Calculated properties

* C4H4GaI3N2 (P-1), (010) in-plane biaxial strain of -2.4%: rVV10 cell volume per atom 18.4 Å^3/atom [observed: unstrained C4H4GaI3N2 (P-1): volume = 19.56 Å³/atom (123 K, diffraction)]
* Ba2OsN2 (I4/mmm): r²SCAN cell volume per atom 22.9 Å^3/atom
* ordered Hf0.25Zr0.75Se3 (Cm), -3% axial strain in the [010] direction: rVV10 cell volume per atom 24.1 Å^3/atom
* CrCu3Te4 (P-43m): r²SCAN cell volume per atom 26.0 Å^3/atom
* ordered Zn0.5Hg0.5S0.25Se0.75 (R3m): r²SCAN cell volume per atom 25.2 Å^3/atom
* TiWMn (I4mm), (110) in-plane biaxial strain of +2%: SevenNet-0 (machine-learned potential) cell volume per atom 14.4 Å^3/atom
* Hf2MoPb (P4/mmm): LDA cell volume per atom 19.4 Å^3/atom
* Ca2Ir4CdSi3 (P-4m2): AM05 cell volume per atom 17.4 Å^3/atom
* ordered BeZnS0.5Te1.5 (Pmm2), at 1.5 GPa: r²SCAN cell volume per atom 22.7 Å^3/atom
* Zr2C (P-3m1): PBEsol cell volume per atom 16.9 Å^3/atom
* C4H6I2N2Zn (Cmcm), at 8 GPa: MACE-MPA-0+D3(BJ) (machine-learned potential) (remark: doubtful: it relaxed to a cell whose proportions differ from the given one's by over 8%) cell volume per atom 12.1 Å^3/atom [observed: C4H6I2N2Zn (Cmcm) at ambient pressure: volume = 17.37 Å³/atom (220 K, diffraction)]
* YOs2 (Fd-3m): PBEsol+U cell volume per atom 17.6 Å^3/atom
* Hf4MgGaN2 (P-6m2): PET-OMat-S (machine-learned potential) cell volume per atom 16.5 Å^3/atom
* C6N6O3 (P21), at 2 GPa: HSE06+D3 cell volume per atom 11.7 Å^3/atom
* CaAu4In2Sn (R-3m): HSE03 cell volume per atom 21.7 Å^3/atom
* CaCoS2O8 (C2/m), +1% axial strain in the [100] direction: MACE-MPA-0 (machine-learned potential) cell volume per atom 13.1 Å^3/atom
* Co2AuAl4 (Imm2): HSE06 cell volume per atom 13.5 Å^3/atom
* ordered W0.5Mo0.5 (Cmm2): EAM (force field) cell volume per atom 15.8 Å^3/atom
* Cs2KTbCl6 (Fm-3m): PBEsol cell volume per atom 34.3 Å^3/atom
* AgIn8 (I4/mmm), at 2 GPa: PBEsol cell volume per atom 23.3 Å^3/atom
* ordered Ti0.5Zr0.5SeTe (C2/m): rVV10 cell volume per atom 27.2 Å^3/atom
* NO2 (P-1), at 4.5 GPa: HSE06+D3 cell volume per atom 10.8 Å^3/atom [observed: NO2 (P21/c) at ambient pressure: volume = 13.54 Å³/atom (228 K, diffraction)]
* RbBaP (F-43m): HSE06 cell volume per atom 39.2 Å^3/atom
* Fe4NiGa2 (R-3m): PBEsol cell volume per atom 11.6 Å^3/atom
* CH3F2NOS (P-1), at 1 GPa: PET-OMAD-S+D3(BJ) (machine-learned potential) cell volume per atom 10.3 Å^3/atom
* V4CuNi3 (Fmm2), (001) in-plane biaxial strain of +1.5%: PBEsol cell volume per atom 11.8 Å^3/atom
* RbFeO6I (P312), at 10 GPa: HSE06 cell volume per atom 13.5 Å^3/atom
* Zn4GeSb3 (Pm-3m): HSE06 cell volume per atom 21.4 Å^3/atom
* RbMnSb (P4/nmm): LDA cell volume per atom 27.6 Å^3/atom [observed: volume = 31.60 Å³/atom (diffraction)]
* Mg4CuGa (I422), at 4 GPa: PET-MAD-S 1.6 (machine-learned potential) cell volume per atom 17.7 Å^3/atom
* Rb4O8ICl3 (Imm2): r²SCAN cell volume per atom 20.5 Å^3/atom
* NaYCl2Br2 (R3m): r²SCAN cell volume per atom 27.9 Å^3/atom